Calculated properties

formula; symmetry; system; functional; result; experimental value
RbZn₂VMoO₈; P2₁/c; -; DFT (r2SCAN); "density 3.44 g/cm³; energy above competing phases 17 meV/atom; cohesive energy 4.97 eV/atom"; -
AlSe; R3m; -; r²SCAN+rVV10; "density 3.52 g/cm³; energy above competing phases 11 meV/atom; cohesive energy 4.04 eV/atom"; -
Sr₂ThIr₈PbGe₂Si₆; P4/mmm; -; DFT (r2SCAN); volume 17.9 Å³/atom; -
La₂(CN₂)₃; R3̄c; -; DFT (r2SCAN); "density 3.10 g/cm³; cohesive energy 6.28 eV/atom"; -
Ti₂BiO; Cmcm; -; DFT (r2SCAN); formation energy -1.42 eV/atom; -
Ra2PO2N2H; P212121; -; hybrid DFT (HSE06); computed band gap 4.42 eV; -
Os₂AsP₃; Pm; -; r²SCAN+rVV10; formation energy -0.52 eV/atom; -
Ta₄WC₄; I4/m; -; DFT (r2SCAN); "shear modulus 202 GPa; Young's modulus 498 GPa"; -
double perovskite Ca₂InTaO₆; -; (100) slab; DFT (r2SCAN); surface energy 1.35 J/m2; -
AgAsSe₂; C2/c; -; r²SCAN+rVV10; net magnetic moment 0.00 μB/atom; -
MgNiIn4Al4F30; P-1; -; hybrid DFT (HSE06); computed band gap 3.92 eV; -
MgSiSeS₂; Cmc2₁; -; rev-vdW-DF2; net magnetic moment 0.00 μB/atom; -
Ac₂MgZrTe₆; P2₁/c; -; r²SCAN+rVV10; computed band gap 0.87 eV; -
Mg₇Ge₉O₂₄; R3; -; DFT (r2SCAN); "density 5.04 g/cm³; energy above competing phases 68 meV/atom; cohesive energy 5.07 eV/atom"; -
NaAg16Hg6RuSi8O32; C2; -; DFT (r2SCAN); volume 14.2 Å³/atom; -
In₄SnBi₂Te; I4̄2m; -; r²SCAN+rVV10; computed band gap 0.00 eV; -
NaCaPO4; Pnma; -; DFT (r2SCAN); volume 13.2 Å³/atom; NaCaPO4 (Pna21): volume = 12.04 Å³/atom (diffraction)
Hf₃BOTe; Pmma; -; DFT (r2SCAN); net magnetic moment 0.00 μB/atom; -
Sr16Ca7AlW7SbO48; P1; -; r²SCANh; computed band gap 4.20 eV; -
AlP; Pbca; gap: HSE06, wavelength: 589, thickness: 500; an independent-particle absorption spectrum (r²SCAN, shifted to HSE06's gap); "computed height of the onset of absorption above the band gap 0.71 eV; refractive index at 589 nm 2.87; birefringence at 589 nm 0.049"; AlP (zincblende, F-43m): refractive index = 3 (298 K)
V36Au12C25; P31m; compare: mixture; LDA against the same mixture relaxed again; energy in LDA above the mixture of its competing phases -19 meV per atom; -
Ti₃Ga; I4/mmm; -; DFT (r2SCAN); net magnetic moment 0.00 μB/atom; -
Ti₇WC₈; P4₃32; -; DFT (r2SCAN); "shear modulus 211 GPa; Young's modulus 506 GPa"; -
BaSr₂Cu₂Sc₂O₅Te₂; I4/mmm; -; hybrid DFT (HSE06); computed band gap 2.75 eV; -